DFT results

Crystal & Symmetry & System & Method & Remark & Result & experimental value \\
\hline
CaF2-type Al$_2$Pt & - & at 3 GPa & PBEsol & - & density of states within about 0.2 eV of the Fermi level 0.387 states/eV per atom; mean Fermi velocity 9.981 10⁵ m/s; Drude plasma energy (mean over directions) 8.050 eV; resistivity times mean free path, ρλ (mean over directions) 8.098 10⁻¹⁶ Ω m² & - \\
TaTiGe$_2$ & R$\bar{3}$m, no. 166 & - & PBEsol & - & density of states within about 0.2 eV of the Fermi level 0.590 states/eV per atom; mean Fermi velocity 4.086 10⁵ m/s; shear modulus (Hill average) 52.67 GPa; Young's modulus (Hill average) 140.4 GPa; elastic constant C11 210.8 GPa; elastic constant C12 83.64 GPa & - \\
Li & Fm$\bar{3}$m, no. 225 & - & optB86b-vdW & - & density of states within about 0.2 eV of the Fermi level 0.498 states/eV per atom; mean Fermi velocity 7.980 10⁵ m/s; Drude plasma energy (mean over directions) 6.618 eV; resistivity times mean free path, ρλ (mean over directions) 9.481 10⁻¹⁶ Ω m² & Li (Im-3m): plasma energy 6.4 eV (by fitting optical data) \\
CsCl-type AlRu & - & - & PBEsol & - & density of states within about 0.2 eV of the Fermi level 0.778 states/eV per atom; mean Fermi velocity 5.671 10⁵ m/s; Drude plasma energy (mean over directions) 7.840 eV; resistivity times mean free path, ρλ (mean over directions) 5.580 10⁻¹⁶ Ω m² & - \\
AlB2-type ScB$_2$ & P6/mmm, no. 191 & at 5 GPa & PBEsol & - & density of states within about 0.2 eV of the Fermi level 0.302 states/eV per atom; mean Fermi velocity 6.145 10⁵ m/s; shear modulus (Hill average) 213.8 GPa; Young's modulus (Hill average) 484.2 GPa; elastic constant C11 544.8 GPa; elastic constant C12 60.13 GPa & ScB2 (P6/mmm) at ambient pressure: Young's modulus 480 GPa (experiment quoted from Levchenko et al.) \\
AlB2-type VB$_2$ & P6/mmm, no. 191 & - & PBE & - & density of states within about 0.2 eV of the Fermi level 0.412 states/eV per atom; mean Fermi velocity 4.864 10⁵ m/s; shear modulus (Hill average) 242.0 GPa; Young's modulus (Hill average) 565.6 GPa; elastic constant C11 682.5 GPa; elastic constant C12 120.6 GPa & Young's modulus 510 GPa \\
rhombohedral Sb & - & at 2 GPa & PBEsol & doubtful & density of states within about 0.2 eV of the Fermi level 0.120 states/eV per atom & - \\
Hf$_2$TiZrN$_4$ & I$\bar{4}$m2, no. 119 & - & PBE & - & density of states within about 0.2 eV of the Fermi level 0.356 states/eV per atom & - \\
TaMoCAs & P3m1 & - & r2SCAN & - & density of states within about 0.2 eV of the Fermi level 0.355 states/eV per atom; mean Fermi velocity 3.018 10⁵ m/s & - \\
ordered Hf$_{0.5}$Zr$_{0.5}$N & P$\bar{6}$m2, no. 187 & - & r2SCAN & - & density of states within about 0.2 eV of the Fermi level 0.256 states/eV per atom; Drude plasma energy (mean over directions) 4.890 eV; Drude plasma energy (in the basal plane) 3.399 eV; Drude plasma energy (along c) 6.974 eV; resistivity times mean free path, ρλ (mean over directions) 14.06 10⁻¹⁶ Ω m²; resistivity times mean free path, ρλ (in the basal plane) 29.41 10⁻¹⁶ Ω m² & - \\
3R-CaGe$_2$ & - & - & rev-vdW-DF2 & - & density of states within about 0.2 eV of the Fermi level 0.169 states/eV per atom; mean Fermi velocity 4.646 10⁵ m/s & - \\
Ti2InC & P63/mmc & - & LDA (VWN) & - & density of states within about 0.2 eV of the Fermi level 0.308 states/eV per atom & - \\